At the r2SCAN level, cubic Sr2AlNbO6 (strontium aluminum niobate) [Fm-3m] (+2.25% (111) biaxial strain) shows a cell volume per atom of 12 Å³/atom.
At the PET-OMat-S (machine-learned potential) level, tetragonal Sc-Rh-Pt-Sn compound ScRhPtSn [I-4m2] shows a cell volume per atom of 17 Å³/atom.
According to rVV10, C6H10Br2N2Pt [P21/c] (at 4 GPa) has a cell volume per atom of 10 Å³/atom. Experiment gives C6H10Br2N2Pt (P21/c) at ambient pressure a volume of 12.18 Å³/atom (190 K, diffraction).
According to r2SCAN, monoclinic strontium calcium tin oxide Sr2CaSn3O9 [Pm] has a cell volume per atom of 13 Å³/atom.
At the SevenNet-l3i5 (machine-learned potential) level, monoclinic InGa6P4Sb3 [Cm] (uniaxial strain ε = +0.5% along [010]) shows a cell volume per atom of 25 Å³/atom.
At the r2SCAN level, monoclinic strontium tantalum hydride SrTaH7 [P21/m] shows a cell volume per atom of 10 Å³/atom.
At the HSE06+D3 level, rhombohedral SiNH6F [R3m] shows a cell volume per atom of 10 Å³/atom.
At the PBEsol level, monoclinic Mn-Pd-Ag-Au compound Mn2Pd3Ag4Au2 [C2/m] (ferromagnetic configuration) shows a cell volume per atom of 16 Å³/atom.
At the HSE06 level, rhombohedral cadmium magnesium telluride Cd5Mg2Te7 [R3m] shows a cell volume per atom of 35 Å³/atom.
At the r2SCAN level, BaSrAu2Sn [C2] (Imm2 order with 100% unlike pairs) shows a cell volume per atom of 29 Å³/atom.
At the rev-vdW-DF2 level, Ga6TeSe2S3 [P3m1] shows a cell volume per atom of 24 Å³/atom.
At the r²SCAN+D3(BJ) level, orthorhombic magnesium tin oxide MgSnO2 [Imma] shows a cell volume per atom of 16 Å³/atom.
According to r²SCAN+D4, monoclinic Sb2Te3 (antimony tritelluride) [P21/m] has a cell volume per atom of 35 Å³/atom. As measured, Sb2Te3 (R-3m) has a volume of 31.97 Å³/atom (302 K, diffraction).
According to r²SCAN+SOC, Ti4CdSiC2 [P-6m2] has a cell volume per atom of 14 Å³/atom.
At the PBEsol level, tetragonal Ta-V-Ir compound TaVIr2 [P4/mmm] (ordering with P4/mmm symmetry, 100% of pairs unlike) shows a cell volume per atom of 15 Å³/atom.
According to r2SCAN, rhombohedral lithium germanide LiGe2 [R-3m] (uniaxial strain ε = +1% along [0001]) has a cell volume per atom of 20 Å³/atom.